First-principles data

We ran vdW-DF-cx on CaFNSr (R3m, no. 160) (biaxial ε∥ = +0.5%, (0001) plane) and found that its volume is 17.1 Å³ per atom.
We ran PET-OMAD-S (machine-learned potential) on NbW6 (C2/m) (+1% biaxial strain in the (001) plane) and found that its volume is 16.1 Å³ per atom.
When TaNbAl6 (C2/m) (C2/m order with 83% unlike pairs) is calculated with PBEsol, the volume is 15.6 Å³ per atom.
We ran PBEsol on Cd3SeTe2 (P3m1, no. 156) (under uniaxial strain of -3.6% in the [0001] direction) and found that its volume is 31.8 Å³ per atom.
We ran PBEsol on tetragonal N3Nb4 (biaxial ε∥ = +2%, (100) plane) and found that its volume is 12.1 Å³ per atom.
We ran PBEsol on AgCu2F3 (P-3m1, no. 164) and found that its volume is 11.9 Å³ per atom.
When Al3Mg (Cmmm, no. 65) (biaxial ε∥ = +1.5%, (001) plane) is calculated with PBE+D4, the volume is 17.6 Å³ per atom.
When Ba2GdRu4Ge16 (I4/mmm) is calculated with PBE+U, the volume is 21.0 Å³ per atom.
When Ir3Ge7 (Im-3m) (-1% uniaxial strain along [001]) is calculated with PBEsol, the volume is 16.3 Å³ per atom.
We ran Stillinger-Weber (force field) on Hg4S2Se3Zn (Imm2, no. 44) and found that its volume is 25.8 Å³ per atom.
We ran PBEsol on In5Sn (R32, no. 155) (biaxial ε∥ = +2%, (0001) plane) and found that its volume is 26.3 Å³ per atom.
We ran PBE+D3 on Ga3AlN4 (Pm) (-2% biaxial strain in the (001) plane) and found that its volume is 11.1 Å³ per atom.
When CrTi6C4Nb (P-6m2) is calculated with PBE, the volume is 12.7 Å³ per atom.
When SiGe (P3m1) (+0.8% biaxial strain in the (0001) plane) is calculated with PBE, the volume is 22.4 Å³ per atom.
When Ti3Nb2N5 (R-3m) (at 3 GPa) is calculated with r2SCAN, the volume is 9.9 Å³ per atom.
When AlAuClP (R3m, no. 160) is calculated with PBE+D3(BJ), the volume is 19.2 Å³ per atom.
When SiC7 (P-43m) is calculated with PET-MAD-S 1.6 (machine-learned potential), the volume is 6.9 Å³ per atom.
When AgCuAuSn (F-43m) is calculated with PBEsol, the volume is 17.0 Å³ per atom.
When TcO2 (P21/c) is calculated with PBE, the volume is 10.9 Å³ per atom.
We ran PET-OMAD-S (machine-learned potential) on Y2PdInGe4 (P4/mmm) and found that its volume is 19.3 Å³ per atom.
When KNbO3 (P4mm) (+2.4% uniaxial strain along [100]) is calculated with CHGNet 0.3.0+D3(BJ) (machine-learned potential), the volume is 13.4 Å³ per atom. Experimentally, unstrained KNbO3 (P4mm) has a volume of 12.98 Å³/atom (diffraction).
We ran optB88-vdW on BeZnSeTe (P3m1) (+1.5% biaxial strain in the (0001) plane) and found that its volume is 23.8 Å³ per atom.
We ran PBEsol on rutile GeO2 (P4_2/mnm, no. 136) (under an applied pressure of 2.5 GPa) and found that its volume is 9.3 Å³ per atom. As measured, GeO2 (P42/mnm) at ambient pressure has a volume of 9.26 Å³/atom (diffraction).
When AgAuCu2 (P3m1, no. 156) is calculated with MACE-MPA-0 (machine-learned potential), the volume is 15.3 Å³ per atom.